Simulation summary

crystal; symmetry; case; theory; remark; result; measured
tetragonal Cu2ZnPbSe4; I-4; under an applied pressure of 4 GPa; DFT (PBEsol); -; density of states within about 0.2 eV of the Fermi level 0.256 states/eV per atom; -
tetragonal Hf2ZrGeO8; I-4; -; HSE06 hybrid DFT; -; volume 10.8 Å³/atom; -
monoclinic Sr2CaPd3Si6; C2/m; keeping the Sr2CaNi3Si6 lattice; r2SCAN meta-GGA; -; calculated band gap 0.00 eV; -
epsilon-indium(II) selenide; -; -; PET-OMAD-S+D3(BJ) (machine-learned potential); -; "mean lattice thermal conductivity at 300 K 5.664 W/(m K); lattice thermal conductivity across the c axis at 300 K 7.697 W/(m K); lattice thermal conductivity along the c axis at 300 K 1.597 W/(m K); mean lattice thermal conductivity at 300 K with a single isotope of each element 5.762 W/(m K)"; "InSe (R3m): thermal conductivity = 0.76 W/(m K) (along c, 295 K, time-domain thermoreflectance); InSe (γ, R3m): thermal conductivity = 10.42 W/(m K) (in the basal plane), thermal conductivity = 0.76 W/(m K) (along c)"
rhombohedral CsRb2TlCl6; R3; -; WC; -; calculated smallest direct gap 2.594 eV; -
orthorhombic Ta4CuAu2; Cmmm; -; SOGGA; without LO-TO splitting; highest zone-center phonon 290 cm-1; -
orthorhombic In2SeS; Pmn2_1; -; DD-r2SCANH; -; calculated smallest direct gap 2.472 eV; -
Ba2STe; R3m; -; HSE12s; -; calculated smallest direct gap 2.683 eV; -
tetragonal Ag2ZnPbS4; I-42m; under an applied pressure of 3 GPa; DFT (PBEsol); without LO-TO splitting; highest zone-center phonon 317 cm-1; -
monoclinic BaMgN4; C2; -; r2SCAN meta-GGA; -; "density 3.917 g/cm³; mean distance to the nearest neighbour 1.616 Å; mean distance from Mg to its 10 nearest neighbours 2.661 Å"; -
VRuPtAu; Pmmm; -; PBEsol+SOC; -; "density of states within about 0.2 eV of the Fermi level 1.004 states/eV per atom; largest spin moment on one atom 0.910 μB; largest orbital moment on one atom, in size 0.023 μB"; -
Mg2Cd3S4Se; R3m; -0.75% biaxial strain in the (10-10) plane; DFT (PBEsol); -; "energy relative to the unstrained cell 0.668 meV/atom; mean in-plane stress, positive in tension -0.583 GPa"; -
orthorhombic HOF; P2_12_12_1; -; vdW-DF-cx; doubtful: it relaxed to a cell whose proportions differ from the given one's by over 8%; volume 9.7 Å³/atom; -
trigonal Cs6Te2SeS; P3; keeping the Fr6Te2SeS lattice; DD-RSH-CAM; -; calculated band gap 3.71 eV; -
HgZn2S2Te; P3m1; -; PET-MAD-S 1.6 (machine-learned potential); -; formation energy -0.58 eV/atom; -
monoclinic Hf2TaReS4Se4; C2/m; -; r2SCAN+D3(BJ); -; density of states within about 0.4 eV of the Fermi level 0.465 states/eV per atom; -
orthorhombic GdBr2I; Cmcm; -; DFT (PBEsol); -; "density 5.824 g/cm³; mean distance to the nearest neighbour 2.964 Å; lattice constant a 4.025 Å; lattice constant b 13.91 Å; lattice constant c 9.045 Å; mean distance from the Gd site to its 9 nearest neighbours 3.117 Å"; -
YAgSe2; P-421m; -; PET-MAD-S 1.6 (machine-learned potential); -; "shear modulus (Hill average) 28.66 GPa; Young's modulus (Hill average) 73.32 GPa; elastic constant C11 89.95 GPa; elastic constant C12 39.20 GPa; elastic constant C13 39.84 GPa; elastic constant C33 80.97 GPa"; -
orthorhombic Zr3PbO8; C222; -; HSE06 hybrid DFT; -; formation energy -2.84 eV/atom; -
tetragonal Pd4Ni; I4/mmm; +2% uniaxial strain parallel to [110]; DFT (PBEsol); -; "lattice constant a 2.737 Å; lattice constant c 18.50 Å; density 11.61 g/cm³; mean distance to the nearest neighbour 2.621 Å; shortest distance from Ni to its first shell of neighbours 2.543 Å; longest distance from Ni to its first shell of neighbours 2.737 Å"; -
trigonal Cd3Se2Te; P3m1; -; PBEsol+U+D4; without LO-TO splitting; highest zone-center phonon 194 cm-1; -
Pd4SnBi; F-43m; -; HSE06 hybrid DFT; -; lowest optical phonon at the zone centre (negative if imaginary) -97.63 cm⁻¹; -
tetragonal ScTiZn4Al2; P4/mmm; -; DFT (PBEsol); -; magnetic moment 0.05 μB/atom; -
Ca3Al4Cd2; P-62m; -; r2SCAN meta-GGA; -; "resistivity from phonons at 300 K (in the basal plane) 39.12 μΩ cm; resistivity from phonons at 300 K (along c) 18.92 μΩ cm; electron-phonon coupling constant λ 0.338; electrons' mean free path at 300 K 7.952 nm"; -